Cs2W3O9(TeO3) (P63): calculated and measured properties

Lattice constant a. Calculations give 7.382 Å with PBE+D3, 7.338 Å with DFT-PBEsol, 7.325 Å with PBE0, 7.324 Å with hybrid DFT (HSE06), 7.392 Å with PBE+U, 7.319 Å with r2SCANh, 7.477 Å with BLYP, 7.329 Å with r2SCAN+D4, 7.337 Å with DFT (r2SCAN), 7.372 Å with rev-vdW-DF2, 7.282 Å with DFT (LDA), 7.409 Å with DFT-PBE, 7.352 Å with vdW-DF-cx and 7.279 Å with HSEsol. In the lab it is 7.328 Å (296 K, diffraction).

Volume. Calculations give 17.88 Å³/atom with BLYP, 16.48 Å³/atom with PBE0, 16.05 Å³/atom with r2SCAN+D4, 17.06 Å³/atom with DFT-PBE, 17.4 Å³/atom with vdW-DF2, 15.84 Å³/atom with r2SCAN+rVV10, 16 Å³/atom with DFT-PBEsol, 16.26 Å³/atom with DFT (r2SCAN), 16.51 Å³/atom with hybrid DFT (HSE06), 16 Å³/atom with vdW-DF-cx, 16.51 Å³/atom with LAK, 16.01 Å³/atom with r2SCAN0, 18.05 Å³/atom with revPBE and 15.22 Å³/atom with DFT (LDA). Experiment gives 16.03 Å³/atom (296 K, diffraction).

Lattice constant c. Calculations give 12.77 Å with PBE0, 12.29 Å with HSE06+D3, 12.62 Å with LAK, 11.94 Å with DFT (LDA), 12.85 Å with vdW-DF2, 12.51 Å with PBE+D3, 12.57 Å with revTPSS, 12.35 Å with DFT-PBEsol, 12.49 Å with SCAN, 12.92 Å with DFT-PBE, 12.55 Å with DFT (r2SCAN), 12.52 Å with r2SCAN0, 12.29 Å with r2SCAN+rVV10 and 12.79 Å with hybrid DFT (HSE06). Experiment gives 12.408 Å (296 K, diffraction).